{"formula": "B-tantalum pentoxide", "sg": "C2/c, no. 15", "case": "(100)-plane biaxial strain: +2%", "xc": "GW (G0W0 from HSE06)", "theoretical band gap [eV]": 5.07, "experimental value": "unstrained Ta2O5 (Amm2): band gap 4.0 eV (powder, diffuse reflectance)"}
{"formula": "Pt3In", "sg": "I4/mmm, no. 139", "case": "ε = +2.4% along [110], all other strain components zero", "xc": "WC", "density of states within about 0.2 eV of the Fermi level [states/eV per atom]": 0.922, "mean Fermi velocity [10⁵ m/s]": 3.233}